Benchmark for Na3SbSe3 (P213)

Lattice constant a
- calculated, PBE: 9.074 Å
- expt.: 9.023 Å (single crystal, 123 K, single-crystal X-ray diffraction)

Highest zone-center phonon (calculated without LO-TO splitting)
- calculated, r2SCAN+rVV10: 227 cm⁻¹
- expt.: 214 cm⁻¹ (powder, FT-Raman)